Calculated properties

1. FrRbK2Cl4 [P2/m]: PET-MAD-S 1.6 (machine-learned potential) GH 9.38 GPa, modulus of elasticity (Hill average) 23.65 GPa, polycrystalline Poisson's ratio ν (Hill average) 0.261, isotropic aggregate VP 3.091 km/s, transverse elastic wave velocity in the polycrystal 1.759 km/s, Debye temperature (elastic) 176.0 K
2. Ti2VSi3 [Amm2], neutral Si vacancy defect (Va_Si) (site 2 of 3), 36-atom cell, μi = μi(pure element): r2SCAN+D3(BJ)-ATM formation energy E_f 2.1 eV
3. La6In2CO [Fm-3m], C-site B (BC), 1 out of 4: r2SCAN lattice constant a 10.38 Å, mean dopant–neighbour distance over the 6 closest atoms 2.627 Å, relative change in volume per atom 1.126 %
4. MgZn2O3 [P21/m]: HSE06 calculated widest gap in the density of states around EF 3.662 eV, calculated E_LUMO − E_HOMO 3.662 eV [experiment: MgZn2O3 (alloy, P63mc): band gap 3.99 eV (film, optical transmission)]